Simulation summary

orthorhombic AuBa₃O₄ (No. 51) by r2SCAN -> theoretical minimum direct band gap 2.45 eV
BaSc2S4 (Pnma) by HSE06 -> theoretical minimum direct band gap 2.26 eV, theoretical Eg (with SOC) 2.24 eV
tetragonal GaKSi₂Te₆ (No. 140) by PBEsol -> theoretical minimum direct band gap 0.18 eV
monoclinic ordered Na₀.₅Li₀.₅MgZn₂GaO₅ (No. 4) by HSE06 -> theoretical minimum direct band gap 3.85 eV
hexagonal InKMo₃O₈ (No. 186) by HSE06 -> theoretical minimum direct band gap 1.84 eV
monoclinic CsMgSScSe₂ (No. 10) by HSE06 -> theoretical minimum direct band gap 1.96 eV, theoretical Eg (with SOC) 1.84 eV
monoclinic MgO₆Tb₂Zr (No. 14) by r2SCANh (remark: 4f levels left out) -> theoretical minimum direct band gap 6.12 eV
monoclinic disodium trititanate (No. 11) by HSE06 -> theoretical minimum direct band gap 4.85 eV; vs expt.: optical gap = 3.7 eV (pristine, undoped, UV-vis diffuse reflectance)
LiTaO3 (Pnma) by HSE06 -> theoretical minimum direct band gap 4.16 eV, theoretical Eg (with SOC) 4.16 eV, density 7.57 g/cm³, E_compound − E_competing phases 110 meV atom⁻¹; vs expt.: LiTaO3 (3m, R3c): density = 7.45 g/cm³ (single crystal); LiTaO3 (R3c): smallest direct gap = 4.9 eV (298 K), band gap = 4.8 eV (powder, UV-vis diffuse reflectance)
triclinic BCsP₄Si₃ (No. 1) by HSE06 -> theoretical minimum direct band gap 2.23 eV, theoretical Eg (with SOC) 2.14 eV
rhombohedral Lu₄O₉Sr₃ (No. 155) by HSE06 -> theoretical minimum direct band gap 4.71 eV
trigonal GeO₇SSe (No. 147) by HSE06 -> theoretical minimum direct band gap 4.93 eV, theoretical Eg (with SOC) 4.85 eV